Computed values

r²SCAN predicts that hexagonal Ni₄CoLa (P6/mmm, no. 191) has a formation energy of -0.16 eV/atom. In the lab, Ni4CoLa (CaCu5 type, P6/mmm) shows a formation enthalpy of -147.3 kJ/mol, or -0.2544 eV/atom (298 K).
r2SCAN+D4 gives β-arsenic telluride a magnetic moment of 0.00 μB/atom.
r²SCAN gives hexagonal Al₃CeC₃ (P6₃/mmc, no. 194) a largest atomic moment of 0.53 μB, a magnetisation of 0.09 T, a size of the spin polarisation at Fermi level of 17 % and a lead of parallel spins over the best other order of 0.0 meV per magnetic atom.
r²SCAN gives tetragonal Mn₂TlTe₂ (I4/mmm, no. 139) a magnetic moment of 0.00 μB/atom.
r²SCAN gives orthorhombic Cu₂RbH₃ (Cmcm, no. 63) a density of 3.80 g/cm³, an energy above competing phases of 37 meV/atom and a cohesive energy of 2.68 eV/atom.
r²SCAN gives antifluorite K2ReCl6 (Fm-3m) a computed least direct gap of 1.98 eV.
PBE gives tetragonal H₆Si₂O (I4₁md, no. 109) a magnetic moment of 0.00 μB/atom.
r²SCAN gives CaAuBi (R3m) a volume of 26.7 Å³/atom. Experiment gives CaAuBi (F-43m) a volume of 26.80 Å³/atom (diffraction).
r²SCAN gives hexagonal KCs₂P (P6₃/mmc, no. 194) an electronic permittivity of 6.60.
optB86b-vdW gives triclinic TeOBr₂Cl₂ (P1, no. 1) a computed band gap of 1.72 eV.
DD-r2SCANH with spin-orbit coupling predicts that GaSeBr (Pmn21) has an excess of the least direct gap over the band gap by DD-r2SCANH of 0.00 eV.
r2SCAN+U predicts that triclinic Fe₉O₁₀ (P-1, no. 2) has a magnetic moment of 0.11 μB/atom.